crystal, space group, case, functional, remark, result, measured
Cd5Y, No. 216, -, BLYP, -, density of states within about 0.2 eV of the Fermi energy 0.535 states/eV per atom, -
FeMoCr2, No. 225, -, MACE-MPA-0 (machine-learned potential), not the ground state, bulk modulus 216 GPa, -
HfZr3S3Se5, P3m1, -, rVV10, -, minimum optical phonon frequency ω_min at the Γ point (imaginary modes negative) 16.30 cm^-1, -
In4PN3, No. 8, -, r²SCAN, -, ρ_calc 6.195 g/cm3; average nearest-neighbor distance 2.221 Å; unit-cell edge length a 13.62 Å; cell length b 3.695 Å; cell parameter along the c axis 6.392 Å; lattice parameter β (conventional cell) 117.4 degrees, -
PoCl, C2/m, -, HSE06+D3(BJ), -, formation energy -0.49 eV atom⁻¹, -
CaPb2AsBr2Cl, No. 123, -, r²SCAN, -, mean atomic volume 31.7 A^3/atom, -
Na3TeF, No. 221, -0.8% isotropic strain within the (001) plane, HSE12+SOC, -, minimum optical phonon frequency ω_min at the Γ point (imaginary modes negative) 110.2 cm^-1, -
BaV2PdO8, P-3, +2% biaxial strain in the (11-20) plane, GGA-PBEsol, -, total (electronic + ionic) dielectric constant 14.2, -
Ag2BC2, No. 139, at the lattice parameters of Mg2BC2, HSE, -, calculated bandgap energy 0.00 eV, -
Ga2Ni4ZrSc, No. 187, -, LDA, -, formation energy -0.64 eV atom⁻¹, -
L10 PtCo, -, -, r2SCAN+SOC, -, density of states within about 0.2 eV of the Fermi energy 0.788 states/eV per atom; largest local magnetic moment (spin contribution) 2.140 Bohr magnetons; magnitude of the largest atomic orbital magnetic moment 0.071 Bohr magnetons, "ordered moment 1.7 μB (for Co, on a powder)"
Hg5S2Se3, Imm2, -, LDA, doubtful: it includes the strain energy of another functional's geometry, formation energy -0.23 eV atom⁻¹, -
Mg3HfZr2Ni6, Immm, -, r²SCAN, -, ρ_calc 7.324 g/cm3; average nearest-neighbor distance 2.670 Å; unit-cell edge length a 4.383 Å; cell length b 6.183 Å; cell parameter along the c axis 13.15 Å; mean Zr–neighbor distance (8 nearest neighbors) 2.690 Å, -
InAuMg4, No. 97, -, SCAN, -, mean atomic volume 21.2 A^3/atom, -
BN, No. 42, pressurized to 0.5 GPa, evGW0@r2SCAN, -, calculated bandgap energy 5.11 eV, "BN (phase not stated) at ambient pressure: band gap 6.4 eV (300 K, indirect)"
PbCaAg2Br6, No. 146, -, PET-OMAD-S (machine-learned potential), -, formation energy -1.09 eV atom⁻¹, -
rhombohedral Bi, No. 166, "uniaxially strained by +3% along [1-100], zero transverse strain", r²SCAN, without LO-TO splitting, highest optical phonon frequency at Γ 111 cm^-1, "unstrained Bi (A7, R-3m): highest zone-centre phonon 2.9 THz (A1g mode, pump-probe coherent phonon)"
Rb2Cs2OBr2, I4/mmm, -, GGA-PBEsol, doubtful, hole effective mass (harmonic mean over directions) 0.878 m0, -
Rh2O3(II)-type In2O3, -, +1.5% isotropic strain within the (010) plane, r²SCAN, -, energy relative to the unstrained structure 5.012 meV per atom; mean biaxial stress (tension positive) 4.252 GPa, -
ZrCoF6, No. 148, pressurized to 3 GPa, r²SCAN, -, ρ_calc 4.307 g/cm3; average nearest-neighbor distance 2.010 Å; mean bond length between the Zr site and its 6 nearest neighbours 2.012 Å, -
Al2InP2As, No. 119, -, PET-OMat-S (machine-learned potential), -, G_Hill 38.31 GPa; aggregate Young's modulus Y (VRH) 97.10 GPa; C11 128.9 GPa; C12 28.58 GPa; C13 52.06 GPa; C33 102.3 GPa, -
Li3PSe4, No. 31, -, GGA-PBEsol, -, minimum optical phonon frequency ω_min at the Γ point (imaginary modes negative) 34.84 cm^-1; average high-frequency dielectric constant 5.223; polarization-averaged long-wavelength refractive index 2.285, -
Mg4ZnO5, R-3m, +1.6% biaxial strain in the (0001) plane, HSE, -, calculated smallest direct gap 5.163 eV, -
NbSiAs, No. 129, -2% isotropic strain within the (110) plane, r2SCAN+rVV10, -, density of states within about 0.2 eV of the Fermi energy 0.178 states/eV per atom; energy relative to the unstrained structure 17.86 meV per atom; mean biaxial stress (tension positive) -9.043 GPa, -
Au4Cs4Se2TeS, No. 44, -, HISS, -, calculated bandgap energy 2.83 eV, -
Cu3Ti, No. 225, -, HSE, -, density of states within about 0.2 eV of the Fermi energy 0.657 states/eV per atom; average Fermi velocity 3.984 10⁵ m/s; G_Hill 35.86 GPa; aggregate Young's modulus Y (VRH) 99.11 GPa; C11 151.1 GPa; C12 134.2 GPa, -
Cu3Au-type Pt3Ti, -, pressurized to 4 GPa, MEAM (force field), -, minimum optical phonon frequency ω_min at the Γ point (imaginary modes negative) 130.6 cm^-1, -
V2Ti, No. 227, -, HSE, -, calculated bandgap energy 0.00 eV, -
wolframite-type TaScO4, -, "uniaxially strained by +2% along [100], zero transverse strain", r²SCAN, -, minimum optical phonon frequency ω_min at the Γ point (imaginary modes negative) 111.8 cm^-1; average high-frequency dielectric constant 4.662; polarization-averaged long-wavelength refractive index 2.159, -
BaS2, No. 71, +3.6% isotropic strain within the (010) plane, MACE-MPA-0+D3(BJ) (machine-learned potential), without LO-TO splitting, highest optical phonon frequency at Γ 460 cm^-1, "BaS2 (C2/c): highest zone-centre phonon 474 cm⁻¹ (nanostructure, Raman)"
PtZnO3, No. 161, -, HSE, -, formation energy -0.86 eV atom⁻¹, -
PdAg, P-6m2, -, HSE, -, density of states within about 0.2 eV of the Fermi energy 0.355 states/eV per atom; average Fermi velocity 7.740 10⁵ m/s, -